Simulation summary

Task: estimate the r²SCAN+rVV10 result for chalcopyrite SnCdP$_2$.
Answer: ρ 4.82 g/cm3, energy above the lowest-energy combination of other phases -31 meV/atom and crystal binding energy relative to isolated atoms 3.14 eV/atom
In experiments on it, the density is 4.85 g/cm³ (chalcopyrite, 298 K, X-ray).

Q: What does r2SCAN meta-GGA give for Li2SnSe3 (space group Cc)?
A: The clamped-ion permittivity ε$_∞$ computed with the r2SCAN functional is 5.25.

Q: What does strained cells' stresses (r²SCAN+rVV10) give for SnCu$_2$Br$_6$ (space group R$\bar{3}$, no. 148)?
A: The longitudinal elastic constant supplied to AMSET is 35 GPa.

Task: estimate the r2SCAN meta-GGA result for VCa$_2$N$_3$ (space group C2/c, no. 15).
Answer: shear modulus 55 GPa and elastic modulus (E) 141 GPa

Q: What does r²SCAN+rVV10, harmonic give for ZnTb$_5$Te$_4$ (space group I4/m, no. 87)?
A: The r2SCAN frequency of the softest cell-doubling mode (imaginary shown as negative) is 35 1/cm, the highest zone-centre mode frequency from r²SCAN, neglecting LO–TO splitting is 173 1/cm, the min ω$_{opt}$(Γ) (r2SCAN, < 0 if imaginary) is 53 1/cm, the r2SCAN phonon frequency averaged over all modes is 108 1/cm, the r2SCAN zero-point vibrational energy is 20.1 meV/atom and the first phonon band gap edge ratio from r2SCAN (upper/lower, 1 when there is no gap) is 1.08.

Q: What does HSE06+D3 give for MoTe2 (space group R3m)?
A: The calculated E$_{gap}$ is 0.9 eV.
In experiments on MoTe2 (P63/mmc), the band gap is 0.94 eV (room-temperature photoluminescence).

Q: What does Boltzmann equation in the hybrid HSE06 give for HgS (space group P6$_3$mc, no. 186) (remark: k-mesh untested)?
A: The max-to-min anisotropy ratio of the phonon thermal conductivity at 300 K from HSE06 BTE calculations is 1.22, the smallest eigenvalue of the HSE06 κ$_l$ tensor at 300 K is 1.66 W m⁻¹ K⁻¹ and the direction-averaged lattice thermal conductivity κ$_{lat}$ at 300 K from the HSE06 phonon BTE is 1.78 W m⁻¹ K⁻¹.

Task: estimate the r2SCAN meta-GGA result for Sr2Au3As (space group Imm2).
Answer: ρ 9.28 g/cm3, energy above the lowest-energy combination of other phases 32 meV/atom, crystal binding energy relative to isolated atoms 3.67 eV/atom and DOS(E$_F$) 0.20 per eV per atom

Q: What does r²SCAN+rVV10 give for RhBiS (space group P2$_1$3, no. 198)?
A: The ρ is 9.79 g/cm3, the energy above the lowest-energy combination of other phases is -76 meV/atom and the crystal binding energy relative to isolated atoms is 4.34 eV/atom.
Experiment gives it a density of 9.88 g/cm³ (pyrite-type derivative, 298 K, X-ray density).

Q: What does r²SCAN+rVV10 give for SnZrO$_4$ (space group Cmmm, no. 65)?
A: The maximum acousto-optic figure of merit M$_2$ for longitudinal waves is 1.11 10⁻¹⁵ s³/kg, the maximum Brillouin figure of merit n⁷p²/(ρv) is 85.3 10⁻⁹ m² s/kg, the orientation-averaged dn/dp is -2.01 10⁻³ per GPa and the largest stress-optical coefficient is 10.2 per TPa.

Task: estimate the HSE06+D3 result for layered perovskite Ti$_2$Ca$_3$O$_7$.
Answer: calculated E$_{gap}$ 4.1 eV
In the lab, it shows a band gap of 3.94 eV (single crystal, 300 K, optical absorption).

Task: estimate the r2SCAN meta-GGA result for the (310) facet of WHf (space group Pm$\bar{3}$m, no. 221).
Answer: E$_{vac}$ − E$_F$ 3.7 eV

Q: What does HSE06 hybrid DFT give for Cs2PdAs2 (space group Cmcm)?
A: The magnetic moment per atom is 0.0 μ_B/atom.

Q: What does isotropic Eliashberg theory in r²SCAN give for AlB$_2$ (space group P6/mmm, no. 191)?
A: The T$_c$ from the isotropic Eliashberg equations using r2SCAN with any SOC correction applied is 2.7 K.

Task: estimate the r²SCAN+rVV10 result for ScTlS$_2$ (space group P6$_3$/mmc, no. 194).
Answer: B$_0$ 59 GPa

Q: What does r²SCAN+D4 give for the (0001) facet of Bi$_2$Ge$_2$Se$_5$ (space group P$\bar{3}$m1, no. 164)?
A: The surface formation energy is 0.1 J/m².